Calculations on W4SeTe7 (P3m1) ((0001) biaxial strain, ε = -2%) with rev-vdW-DF2 yield an atomic volume of 24.1 Å³ per atom.

Calculations on CsSn2PCl6 (P4/mmm) with DFT (PBE) yield an atomic volume of 33.7 Å³ per atom.

With DFT (PBE), we obtain for KRbMn2F6 (Fm-3m) ((001) biaxial strain, ε = +2.25%) an atomic volume of 16.1 Å³ per atom.

Calculations on Hf2Zr3O10 (R-3m) (at 7.5 GPa) with SevenNet-0+D3(BJ) (machine-learned potential) yield an atomic volume of 10.7 Å³ per atom.

With DFT (PBE), we obtain for TiMoNb3Ru5 (Pm) an atomic volume of 15.5 Å³ per atom.

With PBE+D3(BJ), we obtain for Ta2SiS2 (R-3m) (-0.5% biaxial strain in the (0001) plane) an atomic volume of 18.1 Å³ per atom.

In the lab, Ag (Fm-3m) shows a volume of 17.05 Å³/atom (293 K, diffraction). With r2SCAN meta-GGA, we obtain for Ag an atomic volume of 17.3 Å³ per atom.

Measurements on TaC (Fm-3m) find a volume of 11.04 Å³/atom (diffraction). With DFT (PBEsol), we obtain for TaC (P6_3mc) an atomic volume of 13.7 Å³ per atom.